DFT results

According to r2SCAN+U+rVV10, Co9Ti3Si16B2O50 (space group Cm) has a volume of 12.9 Å³ per atom.
According to r2SCAN+rVV10, Ba2BiI (space group C2/c) has a volume of 45.8 Å³ per atom.
According to r2SCAN+rVV10, trigonal In3Nb2O4 (space group P-3m1) has a bulk modulus of 116 GPa.
According to HSE06+D3, monoclinic Ba2AsF (space group P21/c) has a theoretical least direct gap of 2.04 eV, a theoretical band gap with spin-orbit coupling of 1.94 eV, a density of 5.25 g/cm³ and an energy above competing phases of 15 meV/atom.
At the LDA level, Zr4IrPt3Au4 (space group Amm2) shows a shear modulus of 74 GPa and a Young's modulus of 197 GPa.
At the r2SCAN level, monoclinic Pr2IrAg (space group P21/m) shows a shear modulus of 21 GPa and a Young's modulus of 57 GPa.
According to r2SCAN, PrRhGe2 (space group Cmcm) has a density of 7.97 g/cm³, an energy above competing phases of -10 meV/atom and a states at Fermi level of 0.41 per eV per atom.
At the HSE06 level, Ba2HfS4 (space group I4/mmm) shows a theoretical least direct gap of 1.79 eV and a theoretical band gap with spin-orbit coupling of 1.63 eV.
At the r2SCAN level, rhombohedral Hf2Ta3CuC4N2 (space group R-3m) shows a net moment of 0.00 μB per atom.
According to r2SCAN+U, rhombohedral Cu3TiTa3O11 (space group R-3c) has a shear modulus of 48 GPa and a Young's modulus of 134 GPa.
According to r2SCAN, tetragonal Li2Pt2Ga3Si (space group P-4m2) has a volume of 13.9 Å³ per atom.
According to r2SCAN+rVV10, rhombohedral BiSbSe3 (space group R3m) has a net moment of 0.00 μB per atom.
According to r2SCAN+rVV10, tetragonal Ba3SiO5 (space group I4/mcm) has a shear modulus of 43 GPa and a Young's modulus of 111 GPa.
According to r2SCAN, monoclinic Ti15S16 (space group Cm) has a theoretical band gap of 0.00 eV.
At the r2SCAN+rVV10 level, cubic GaGe3As4 (space group P4332) shows a net moment of 0.00 μB per atom.
According to r2SCAN, monoclinic NaMn4CoBi4 (space group C2/m) has an energy of formation of -0.04 eV per atom.
At the r2SCAN level, orthorhombic Cs3ReO5 (space group Cmcm) shows a bulk modulus of 32 GPa.
At the HSE06 level, monoclinic Mg6TiO8 (space group C2/m) shows an energy of formation of -2.87 eV per atom.
According to r2SCAN+rVV10, monoclinic GdAg16In15Se16S16 (space group P2) has a density of 5.39 g/cm³, an energy above competing phases of 26 meV/atom and a cohesive energy of 3.49 eV/atom.
According to r2SCAN, monoclinic CoIrP4 (space group P21) has a net moment of 0.00 μB per atom.
At the HSE06 level, 2H-WSeS (space group P63mc) shows a theoretical band gap of 1.42 eV. Experiment gives WSeS (P3m1) an optical gap of 1.84 eV (film, 1 layer, photoluminescence band centre).
According to r2SCAN, trigonal Co2GaGe2 (space group P-3m1) has an energy of formation of -0.07 eV per atom.
According to r2SCAN, Cu at infinite dilution in tetragonal VB2 (space group I41/amd) has a heat of solution of Cu of 1.18 eV, a heat of solution of Cu at saturation of 1.18 eV, a change of volume by one atom of Cu of 1.2 Å³ and an excess of the heat at saturation over that from the element of 0.00 eV.
At the band alignment in G0W0 (on r2SCAN's bands) level, monoclinic Ba2SrBeO4(101) surface (space group C2/c) (remark: about 1.2 eV less on a face of like energy) shows an ionisation energy by G0W0 at the most stable face of 4.76 eV and an electron affinity by G0W0 of -0.12 eV.
According to r2SCAN, cubic CuBe2(100) surface (space group Fd-3m) has a surface energy of 2.67 J/m².
According to HSE06, cubic LaCuO3 (space group Pm-3m) has a largest atomic moment of 0.98 μB and a magnetisation of 0.00 T.
At the r2SCAN level, monoclinic NaMgZnBeScSe5 (space group Pm) shows a theoretical least direct gap of 1.70 eV.
According to r2SCAN, TaW2Mo (space group C2/m) has a density of 16.43 g/cm³, an energy above competing phases of 18 meV/atom, a cohesive energy of 7.49 eV/atom and a states at Fermi level of 0.33 per eV per atom.
According to HSE06, orthorhombic BiZn2Sb3O12 (space group Cmm2) has a theoretical least direct gap of 1.99 eV, a theoretical band gap with spin-orbit coupling of 2.03 eV, a density of 7.12 g/cm³ and an energy above competing phases of 45 meV/atom.
According to r2SCAN, a neutral sulfur vacancy in tetragonal Pd4S (space group P-421c) (S-rich) has a defect formation energy of 2.61 eV.
At the the study of adsorption in HSE06 (starting from r2SCAN's structures) level, cubic Ni3CuAl4(110) surface (space group Im-3m) shows an adsorption energy of H by HSE06 of -0.39 eV, an adsorption energy of CH3 by HSE06 of 1.02 eV and an adsorption energy of H less that of CH3 by HSE06 of -1.41 eV.
According to r2SCAN, tetragonal Ba3SrCa2Mo2O12(110) surface (space group P-4m2) has a surface energy of 0.97 J/m².